Calculated properties

Formula	Symmetry	expt.	Functional	Heat of formation [eV/atom]
RbBO2	R-3c, No. 167	formation enthalpy -971 kJ/mol (298 K)	PBE+D3	-2.32
AlSrLiF6 (LiSAF)	-	-	HSEsol	-3.77
inverse spinel Fe2CuO4	Imma, No. 74	Fe2CuO4 (phase not stated): formation enthalpy -230.69 kcal/mol (single crystal, 298 K)	r2SCAN0	-1.73
rutile SnO2	P42/mnm	formation enthalpy -580.7 kJ/mol (tetragonal, 298 K)	B3LYP	-1.66
α-SnO	-	formation enthalpy -280.7 kJ/mol (298 K)	r2SCAN	-1.36
perovskite InLaO3	-	-	BEEF-vdW	-2.53
BIBO (BiB3O6)	-	-	BEEF-vdW	-2.14
Ag2Y	I4/mmm, No. 139	formation enthalpy -79.8 kJ/mol (high-temperature direct synthesis calorimetry)	MS2	-0.32
α-Fe2O3	-	formation enthalpy -823 kJ/mol (298 K)	optB88-vdW	-1.52
L21 MnFe2Si	-	-	BEEF-vdW	-0.31
HfRh	Pm-3m	formation enthalpy -191.6 kJ/mol, or -0.9929 eV/atom (experimental value quoted from Topor and Kleppa)	RPBE	-0.82
In2Zn2S5	R3m, No. 160	-	LAK	-0.88
CsB3O5	P212121	-	vdW-DF2	-2.62
B2 LaMg	Pm-3m	formation enthalpy -24.3 kJ/mol (β-brass type, 292 K)	RPBE	-0.12
α-CsCl	-	formation enthalpy -443.04 kJ/mol (298 K)	PBE+D3	-2.11
PbB4O7	Pmn21, No. 31	formation enthalpy -2858 kJ/mol (298 K)	HSE06	-2.33
cubic NaClO3	-	formation enthalpy -365.8 kJ/mol (cubic)	PET-MAD (a learned potential that was trained on r2SCAN), at its own relaxed structure and not DFT's	-0.74
chalcopyrite InCuSe2	-	formation enthalpy -200 kJ/mol	PBE	-0.44
InNaO2	R-3m, No. 166	-	PBEsol	-1.70
YMnO3	P63cm	-	revPBE	-2.54
cubic V2MnO4	-	-	HSE06	-2.59
α-CoI2	-	formation enthalpy -87.86 kJ/mol (298 K)	PBE	-0.01
In3CuK2Se6	C2/c, No. 15	-	revPBE	-0.74
TiBa2Ge2O8	Cmm2, No. 35	-	RPBE	-2.33